Computed values

compound	symmetry	case	functional	remark	result	expt.
Hf2 S1 Se5 Zr1	P3m1	-	HSE06@PBE	-	calculated band-gap energy 1.08 eV	-
Bi2 O6 Sn1 Zn1	R3	+1.5% uniaxial strain along [11-20]	HSE06@PBE	-	calculated min. direct gap 4.514 eV	-
Au1 Bi1 O6 Zr2	P4/mmm	at 6 GPa	DFT-PBEsol	-	lattice parameter along the a axis 3.975 Å; lattice parameter c 8.311 Å; theoretical density 8.655 g/cm^3; average nearest-neighbor distance 2.174 Å; shortest Zr–X distance (X in the first shell) 2.024 Å; longest center-to-vertex distance in the Zr coordination polyhedron 2.104 Å	-
TaNbAl10	P312	+1.5% biaxial strain in the (0001) plane	DFT-PBE	-	atomic volume 16.7 Å³ per atom	-
wurtzite InAs	P63mc	-0.5% biaxial strain in the (0001) plane	hybrid DFT (HSE06)	-	calculated min. direct gap 0.532 eV	InAs (wurtzite, P63mc): band gap = 0.48 eV (nanostructure, 10 K, polarized photocurrent spectroscopy)
O3 Tc1	Pm-3m	-	DFT (r2SCAN)	-	atomic volume 13.0 Å³ per atom	-
FePd3	Pmmm	-	DFT-PBEsol	-	K_0 200 GPa	FePd3 (atomically ordered cubic (Cu3Au type), Pm-3m): bulk modulus = 183 GPa (high-pressure powder neutron diffraction)
rutile TiO2	-	-1% biaxial strain in the (001) plane	DFT-PBEsol	-	lowest optical-branch frequency at the BZ center (negative for an imaginary mode) 86.40 1/cm; relative permittivity ε_r (electronic contribution, averaged over directions) 8.007; mean long-wavelength refractive index 2.830	unstrained TiO2 (rutile, P42/mnm): electronic permittivity = 7.37 (weighted mean over directions), refractive index = 2.903 (at 589 nm, higher of two principal indices)
MnPb	P213	-	SCAN	doubtful: it includes the strain energy of another functional's geometry	ΔE_f 0.32 eV/atom	-
ordered Sn0.5Ge0.5Se	Cmc2_1	-	rev-vdW-DF2	doubtful: the gap is so narrow that the bands may be inverted	electron effective mass m* 0.25 m_0	-
Cs1 Cu4 Se3	P4/mmm	-	DFT-PBE	-	atomic volume 22.1 Å³ per atom	-
Au1 In1 Se1 Te1	R3m	-	BLYP	-	ΔE_f -0.25 eV/atom	-
Bi1 O3 Sc1	Cc	-	DFT-PBEsol	-	electron effective mass m* 0.51 m_0	-
ordered InP0.5Sb0.5	P3m1	+1% biaxial strain in the (11-20) plane	DFT-PBEsol	-	lattice strain perpendicular to the (11-20) planes -0.778 %	-
CoGaF5	Cmcm	-	PBE+U	-	calculated lowest unoccupied minus highest occupied band energy on the Brillouin-zone sampling grid (can exceed the band gap, 0 if smaller than 0.1 eV) 3.47 eV	-
CoInO3	R32	at 4 GPa	hybrid DFT (HSE06)	-	calculated min. direct gap 3.856 eV	-
ordered Rb0.5Li0.5F	C2/c	+2% uniaxial strain along [100]	HSE06@PBE	-	calculated min. direct gap 8.596 eV	-
ordered Zr0.25Ti0.75Si0.5Ge0.5	Pm	-0.8% biaxial strain in the (010) plane	DFT (r2SCAN)	-	DOS within ~0.2 eV of E_F 0.395 states/eV per atom; strain-induced change in total energy 1.887 meV/atom; ⟨σ_∥⟩ (tension positive) -2.277 GPa	-
As1 Ga2 In1 Sb2	P3m1	+1% biaxial strain in the (11-20) plane	SCAN	-	DOS within ~0.2 eV of E_F 0.077 states/eV per atom	-
Hf1 N1 Zr1	Cmmm	at 8 GPa	DFT-PBEsol	-	lattice parameter along the a axis 7.387 Å; b-axis lattice constant 7.504 Å; lattice parameter c 3.212 Å; theoretical density 10.59 g/cm^3; average nearest-neighbor distance 2.197 Å; shortest Zr–X distance (X in the first shell) 2.216 Å	-
Mo2SSe3	P-6m2	-1.5% biaxial strain in the (0001) plane, other dimensions held	DFT-PBEsol	-	electron effective mass m* 0.58 m_0	-
Co1 Ge6 Ni2	I4/mmm	-	DFT-PBE	-	ΔE_f -0.16 eV/atom	-
SnSiO4	F-43m	-	PBEsol+U	-	electron effective mass m* 0.49 m_0	-
Fe3 Ni5 Pd1 Pt3	Pmmm	-	DFT-PBEsol	-	magnetization M 1.15 μ_B/atom	-
ordered K1.5Na0.5TeO3	P-3	-2.4% biaxial strain in the (0001) plane	hybrid DFT (HSE06)	-	calculated band-gap energy 4.76 eV	-
cubic perovskite BaZrO3	-	-	PW91	-	electron effective mass m* 0.51 m_0	-
Cl3 Cs1 Sr1	P1	+0.75% shear strain between [100] and [010]	HSE06@PBE	-	calculated band-gap energy 6.27 eV	-
Bi4NO4Cl	C2/m	-	DFT-PBEsol	-	calculated min. direct gap 0.588 eV	-
SiGe	Cm	+2% biaxial strain in the (001) plane	Tersoff (force field)	-	atomic volume 21.9 Å³ per atom	-
fcc Au	-	at 7.5 GPa	DFT (LDA)	-	atomic volume 16.0 Å³ per atom	Au (Fm-3m) at ambient pressure: volume = 16.96 Å³/atom (diffraction)
Ag3 In2 Sn2	C2/m	+2.25% shear strain between [100] and [010]	PET-MAD-S 1.6 (machine-learned potential)	doubtful	strain-induced change in total energy 0.319 meV/atom; shear stress 0.204 GPa	-
Co1 Fe3	Cmmm	+1.5% uniaxial strain along [001]	TPSS	-	calculated band-gap energy 0.00 eV	-